DFT results

At the DFT-PBEsol level, Si4TiW (F222) shows a volume per atom of 13.5 Å3/atom.
Experiment gives N5Ta3 (orthorhombic, Cmcm) an ionisation energy of 6.2 eV (nanostructure, UPS). At the RPBE level, a (001)-oriented surface of anosovite-type N5Ta3 (t_film = 5.1 Å) shows a VBM depth below vacuum of 4.75 eV.
According to PBE+D3(BJ), a neutral chlorine monovacancy in Br3Cl3TiZr (P31m) (supercell size: 24 atoms) has a mean outward displacement of first-shell atoms from the defect site of 0.226 Å and a maximum atomic displacement in the host lattice of 0.255 Å.
According to DFT-PBE, a neutral silicon monovacancy (site 5 of 7) in Ge5Si7 (Cm) (36-atom simulation cell, Si-rich chemical potentials) (remark: doubtful: it includes the strain energy of another functional's geometry) has a formation energy E_f of 2.82 eV.
According to DFT-PBE, BaHf2O6Sr (Imm2) has a ρ of 7.752 g/cm3, an average nearest-neighbor distance ⟨d_NN⟩ of 2.213 Å, an a of 5.907 Å, a b-axis lattice constant of 8.316 Å, a lattice constant c of 5.913 Å and an average bond length from Hf to its 6 closest atoms of 2.104 Å.
According to SCAN, a (11-20)-oriented surface of C2Na2Pt (P-3m1) (t_film = 4.5 Å) has a VBM depth below vacuum of 2.95 eV.
At the RPBE level, a neutral tungsten monovacancy (site 1 of 2) in ordered W0.75Mo0.25Si2 (C2/m) (supercell size: 36 atoms) shows a density of electronic states g(E) within roughly 0.4 eV on either side of the Fermi level of 0.106 states/eV per atom.
At the RPBE level, In (I4/mmm) shows a density of electronic states g(E) within roughly 0.4 eV on either side of the Fermi level of 0.479 states/eV per atom.
At the DFT-PBE level, AlN2W (P3m1) shows an a of 2.999 Å, a lattice constant c of 5.805 Å, a ρ of 8.774 g/cm3, an average nearest-neighbor distance ⟨d_NN⟩ of 1.910 Å and a separation of the closest pair of atoms of 1.855 Å.
According to DFT-PBEsol, a (110)-oriented surface of LaNaS2 (I4_1/amd) (t_film = 6.1 Å) has a VBM depth below vacuum of 4.35 eV.
Experiment gives CdSe0.2Te0.8 (alloy, F-43m) a band gap of 1.43 eV (photoluminescence). At the DFT-PBEsol level, ordered CdSe0.2Te0.8 (R3m) shows a calculated max. energy gap near E_F of 0.228 eV and a calculated highest occupied to lowest unoccupied eigenvalue gap of 0.228 eV.
At the DFT-HSE06 level, a neutral Se vacancy (next to 1 Hf and 2 Zr) in a sheet of Hf2ZrS3Se3 (27-atom cell) (remark: doubtful: the k-mesh, or the interpolation on it, may be too coarse) shows a VBM depth below vacuum of 5.09 eV.
At the DFT-PBE level, a (111)-cut slab of AgAl3 (~9 Å thick) shows a work function φ of 4.05 eV.
According to DFT-PBE, an arsenic substitutional on silicon in A15 Mo3Si (1 in every 8 substituted) has an a of 4.915 Å, an average bond length at the dopant site (12 nearest neighbors) of 2.767 Å and a volumetric strain based on volume per atom of 0.400 %.
At the vdW-DF2 level, a neutral carbon monovacancy (next to 4 Nb and 2 Ti) in C2NbTi (P4/mmm) (pure-element reservoirs, 32-atom supercell) (remark: doubtful: it includes the strain energy of another functional's geometry) shows a formation energy E_f of 0.45 eV.
At the DFT (LDA) level, a sheet of WSeTe (P63mc) (2 layers) shows a calculated energy band gap of 0.74 eV.
At the PET-OMAD-S (machine-learned potential) level, Lu substituting for Zr in HfZrTiSe6 (P3m1) (1 in 4) (remark: doubtful: it includes the strain energy of another functional's geometry) shows a substitution energy of 0.58 eV.
In the lab, O2Si (amorphous) shows an ionisation energy of 9.4 eV. According to DFT-PBE, a (001)-oriented surface of α-cristobalite O2Si (t_film = 5.3 Å) has a VBM depth below vacuum of 7.95 eV.
At the PBEsol+D3(BJ) level, a (110)-oriented surface of GeS2-II (t_film = 11.8 Å) shows an electron affinity of 4.58 eV.
At the DFT-PBEsol level, the neutral hydrogen interstitial in AlAsInSb (R3m) (pure-element reservoirs, 28-atom supercell) shows a formation energy E_f of 0.55 eV.
At the r²SCAN+rVV10 level, a neutral hafnium monovacancy (site 3 of 3) in C2Hf3N2Zr (Pmm2) (pure-element reservoirs, 32-atom supercell) (remark: doubtful: it includes the strain energy of another functional's geometry) shows a formation energy E_f of 4.84 eV.
According to MACE-MPA-0 (machine-learned potential), AuCuSn2 (P-6m2) has a Voigt–Reuss–Hill shear modulus of 18.92 GPa, an isotropic Young's modulus in the Voigt–Reuss–Hill (VRH) scheme of 52.10 GPa, a C11 of 90.19 GPa, a C12 of 66.87 GPa, a C13 of 50.58 GPa and a C33 of 118.4 GPa.
As measured, Co2FeGe (Fm-3m) has a = 5.738 Å (Heusler). At the DFT-PBE level, Heusler Co2FeGe shows an a of 5.739 Å, a ρ of 8.656 g/cm3, an average nearest-neighbor distance ⟨d_NN⟩ of 2.485 Å and a separation of the closest pair of atoms of 2.485 Å.
According to DFT-r2SCAN, a (010)-oriented surface of TaW6 (Fmmm) (t_film = 4.5 Å) has an E_surf of 3.29 J/m^2.
At the MACE-MPA-0 (machine-learned potential) level, HfLa4O14Ti3 (R-3m) shows a Voigt–Reuss–Hill shear modulus of 84.25 GPa, an isotropic Young's modulus in the Voigt–Reuss–Hill (VRH) scheme of 218.5 GPa, a frequency of the highest optical mode at Γ in the computed cell of 695.4 cm⁻¹, an energy relative to the composition-weighted average of La2Ti2O7 and La2Hf2O7 in their Fd-3m forms of 0.563 meV/atom, a Poisson's ratio from the Hill-averaged bulk and shear moduli of 0.297 and a polycrystalline longitudinal elastic wave velocity v_l of 6.854 km/s.
At the optB88-vdW level, Hf2Se4Te2Zr (C2/m) shows a density of electronic states g(E) within roughly 0.2 eV on either side of the Fermi level of 0.141 states/eV per atom.
According to DFT (LDA), the (11-20) surface of ScAlSb2 (R3m) (8.9 Å film) (remark: doubtful: the cells may differ in a second way, such as a distortion that only some of them made, so their differences needn't come from the stated change) has an electron affinity of 4.90 eV.
According to DFT-PBEsol, a (010)-oriented surface of AgMgN (Pnma) (t_film = 7.1 Å) has a work function φ of 4.32 eV.
At the DFT (LDA) level, MoVSeTe3 (P3m1) shows a density of electronic states g(E) within roughly 0.4 eV on either side of the Fermi level of 0.357 states/eV per atom, a spin polarization near E_F of -19.26 % and a largest single-site spin moment (m_max) of 1.025 μ_B.
At the DFT-r2SCAN level, a (111)-oriented surface of cubic Na2S (t_film = 11.3 Å) shows an electron affinity of 1.20 eV.
At the MACE-MPA-0 (machine-learned potential) level, AlGa2InO8Zn2 (Pm) shows an E_form of -1.99 eV atom⁻¹.
According to DFT-PBE, the (11-20) surface of FeCo (P-6m2) (6.1 Å film) (remark: doubtful) has a work function φ of 4.28 eV.